Simulation summary

## hcp Zn
PBE+D3 results
mean atomic volume: 15 Å³ per atom
lab value: volume = 15.21 Å³/atom (diffraction)

## monoclinic SnCdO₃ (space group C2/m, #12)
PBEsol results
mean atomic volume: 14 Å³ per atom